- Co6Pd3Se8 (space group R-3m): r2SCAN meta-GGA formation energy -0.2 eV/atom
- Be2AlPN4 (space group Pc): r²SCAN+rVV10 formation energy -1.3 eV/atom
- MnGa3O6 (space group P-1): r²SCAN+U formation energy -2.1 eV/atom
- La2Mg3Ge3 (space group R-3m): r2SCAN meta-GGA formation energy -0.6 eV/atom
- copper aluminate (space group I4_1/amd): r²SCANh formation energy -2.6 eV/atom; vs experimental value: CuAl2O4 (Fd-3m): formation enthalpy = -1824 kJ/mol, or -2.701 eV/atom (powder, DSC of the reaction with CO)
- CuNbO4 (space group C2/m): r2SCAN meta-GGA formation energy -1.7 eV/atom
- Cu3IrO5 (space group P2/m): r2SCAN meta-GGA formation energy -0.7 eV/atom
- perovskite NaOsO3: r2SCAN meta-GGA formation energy -1.4 eV/atom
- Sc2InN3 (space group P-3m1): r2SCAN meta-GGA formation energy -1.4 eV/atom
- Ni2CuSi2 (space group Cmcm): r2SCAN meta-GGA formation energy -0.3 eV/atom
- LiMoAsS (space group R3m): r²SCAN+rVV10 formation energy -0.8 eV/atom
- Sn3GeTe4 (space group Pm): r²SCAN+rVV10 formation energy -0.2 eV/atom
- BiAl3Te6 (space group P-31m): r²SCAN+rVV10 formation energy -0.4 eV/atom
- Cu4SnO4 (space group P4/mmm): r²SCAN+rVV10 formation energy -0.7 eV/atom
- Ba10Ni5O17 (space group Immm): r2SCAN meta-GGA formation energy -2.2 eV/atom
- CoTiW2S6 (space group P312): r²SCAN+rVV10 formation energy -1.0 eV/atom